DFT results

formula & symmetry & case & method & remark & result & measured \\
\hline
TiP-type ZrAs & P63/mmc & at 8 GPa & DFT-r2SCAN & - & density of states N(E) averaged over approximately E$_F$ ± 0.2 eV 0.291 states/eV per atom & - \\
calcium titanium oxide & R$\bar{3}$ & - & PBE0 & - & computed band gap 6.12 eV & CaTiO3 (perovskite): band gap = 3.5 eV (approximate value) \\
c-boron monoarsenide & - & -1.2% biaxial strain parallel to (110) & DFT-PBEsol & - & compression modulus 153 GPa & unstrained BAs (cubic, F-43m): bulk modulus = 148 GPa \\
S$_2$TlY & R$\bar{3}$m & in the unit cell of KYS$_2$ & HSE06@PBE & - & computed lowest direct band-gap energy E$_{dir}$ 3.035 eV & - \\
half-Heusler AlLiSi & - & at a pressure of 7.5 GPa & DFT-HSE06 & - & computed lowest direct band-gap energy E$_{dir}$ 2.345 eV & - \\
Al$_2$IrNb & P4/mmm & - & DFT-r2SCAN & without LO-TO splitting & highest-frequency Γ mode without LO–TO splitting 374 1/cm & - \\
Rb4I3Br & Pm-3m & - & HSEsol & doubtful: it includes the strain energy of another functional's geometry & enthalpy of mixing ΔH$_{mix}$ from the Fm$\bar{3}$m end members RbI and RbBr 11.80 meV atom⁻¹ & - \\
ZrWSi & P3m1 & - & DFT-r2SCAN & - & formation energy 0.06 eV per atom & - \\
zinc-blende aluminium arsenide & F$\bar{4}$3m & at a pressure of 1 GPa & PET-OMat-S (machine-learned potential) & - & average volume per atom 23.2 A^3/atom & AlAs (F-43m) at ambient pressure: volume = 22.67 Å³/atom (diffraction) \\
antifluorite disodium selenide & Fm$\bar{3}$m & +3% strain along the [001] axis, no transverse cell relaxation & DFT-PBEsol & - & strain energy E$_s$ 3.030 meV atom⁻¹; uniaxial stress (tension positive) 1.336 GPa & - \\
NbV & Pm$\bar{3}$m & - & DFT-PBEsol & - & average volume per atom 15.3 A^3/atom & - \\
TiRu2Cu & P4/mmm & - & WC & - & density of states N(E) averaged over approximately E$_F$ ± 0.2 eV 1.095 states/eV per atom; mean carrier speed at the Fermi energy 2.848 10⁵ m/s & - \\